Simulation summary

GW (G₀W₀@r²SCAN) run on tetragonal perovskite SrZrO3 finished: calculated smallest direct band-gap energy Eg,dir = 5.91 eV, quasiparticle renormalization factor Z at the VBM = 0.76, QP weight at the CBM = 0.82, calculated energy gap including spin-orbit interaction = 5.80 eV, calculated smallest direct gap including spin–orbit coupling (SOC) = 5.88 eV
HSE run on Ba2YScTe5 in Cmc2_1 finished: calculated smallest direct band-gap energy Eg,dir = 1.83 eV, calculated energy gap including spin-orbit interaction = 1.39 eV, calculated smallest direct gap including spin–orbit coupling (SOC) = 1.64 eV
HSE run on RbMgIn2Cl5 in Immm finished: calculated smallest direct band-gap energy Eg,dir = 3.94 eV, calculated energy gap including spin-orbit interaction = 3.92 eV
r²SCAN+U run on Ag2Cu3F10 in P1 finished: calculated smallest direct band-gap energy Eg,dir = 0.78 eV
HSE run on CaSn2S4 in Pnma finished: calculated smallest direct band-gap energy Eg,dir = 2.21 eV, calculated energy gap including spin-orbit interaction = 1.97 eV, calculated smallest direct gap including spin–orbit coupling (SOC) = 2.20 eV
HSE run on stibivanite (VSb2O5) in C2/c finished: calculated smallest direct band-gap energy Eg,dir = 3.64 eV, calculated energy gap including spin-orbit interaction = 3.54 eV
r²SCAN run on FrCaH3 in Pm-3m finished: calculated smallest direct band-gap energy Eg,dir = 3.38 eV, calculated energy gap including spin-orbit interaction = 3.21 eV, calculated smallest direct gap including spin–orbit coupling (SOC) = 3.21 eV
HSE run on KNpTiO5 in C2/c finished: calculated smallest direct band-gap energy Eg,dir = 2.73 eV
HSE run on C12H10Li2N4O10 in P21/m finished: calculated smallest direct band-gap energy Eg,dir = 4.05 eV, calculated energy gap including spin-orbit interaction = 3.93 eV
HSE run on hexagonal CsCdCl3 in P6_3/mmc finished: calculated smallest direct band-gap energy Eg,dir = 4.00 eV, calculated energy gap including spin-orbit interaction = 3.97 eV [observed: optical gap = 4.75 eV (optical absorption)]
HSE run on Li2AlH5 in Cmcm finished: calculated smallest direct band-gap energy Eg,dir = 4.22 eV, calculated energy gap including spin-orbit interaction = 4.06 eV
HSE run on LaYCu2O2Te2 in P4mm finished: calculated smallest direct band-gap energy Eg,dir = 2.37 eV, calculated energy gap including spin-orbit interaction = 1.78 eV, calculated smallest direct gap including spin–orbit coupling (SOC) = 2.15 eV
r²SCAN+U run on MnFeSbO6 in P4_2nm finished: calculated smallest direct band-gap energy Eg,dir = 1.95 eV, calculated energy gap including spin-orbit interaction = 1.80 eV
r²SCAN+rVV10 run on C21H16Cl2O in C2/c finished: calculated smallest direct band-gap energy Eg,dir = 1.68 eV
HSE run on SrMn3O6 in Cc finished: calculated smallest direct band-gap energy Eg,dir = 2.23 eV
r²SCAN+rVV10 run on Bi4HgS7 in Cm finished: calculated smallest direct band-gap energy Eg,dir = 1.14 eV, calculated energy gap including spin-orbit interaction = 0.51 eV